formula; symmetry; functional; cell volume per atom [Å^3/atom]; experiment
BaBeO2; Cmcm, orthorhombic; DFT-r2SCAN; 18.8; -
HfCo2Ni6Pt19Ag6Au2; P-3m1, trigonal; DFT-r2SCAN; 15.0; -
Y4GaTe3; P63/mmc, hexagonal; DFT-r2SCAN; 28.9; -
Zr2TeO6; P21/c, monoclinic; DFT-r2SCAN; 12.3; -
Bi3CrGeVO12; P21/m; DFT-r2SCAN; 15.1; -
ordered MgSe0.5S0.5; Pmmn, orthorhombic; DFT-r2SCAN; 19.0; -
PdAuPbP2; Cmcm; DFT-r2SCAN; 20.5; -
TlLaW2O8; P2; DFT-r2SCAN; 14.4; -
Sc3Hf2TiC4; P-3m1; DFT (LDA); 14.2; -
CsRbAg2PdTe3; P21/m, monoclinic; r²SCAN+rVV10; 31.1; -
CaMg2Te3; P63/mmc, hexagonal; r²SCAN+rVV10; 28.0; -
Cm3TaO7; C2221; DFT-r2SCAN; 14.4; -
Rb8Mo3O12(AsO4); P-1; r²SCAN+U; 20.3; -
clinopyroxene-type LiVO3; -; r²SCAN+U; 11.6; -
Sn4As3; R-3m, rhombohedral; r²SCAN+rVV10; 24.9; volume 24.76 Å³/atom (diffraction)
Th16Au17In15; I-43m, cubic; DFT-r2SCAN; 27.2; -
YNi4Zn; F-43m, cubic; DFT-r2SCAN; 13.4; -
NiGaSn; P4/nmm; DFT-r2SCAN; 17.4; -
PbScS2; R-3m, rhombohedral; DFT-r2SCAN; 25.0; -
ThP2O7; P1, triclinic; DFT-r2SCAN; 17.2; -
ordered Ta2.5Nb0.5Ir2PtAl2Sb; C2, monoclinic; DFT-r2SCAN; 18.7; -
LiMg2BeGa3Te8; P-4, tetragonal; DFT-r2SCAN; 30.6; -
Sr2BiTaO6; P21/c; r²SCAN+rVV10; 14.6; -
ordered LiBaSr0.5Ca0.5SiN3; Cc, monoclinic; DFT-r2SCAN; 15.5; -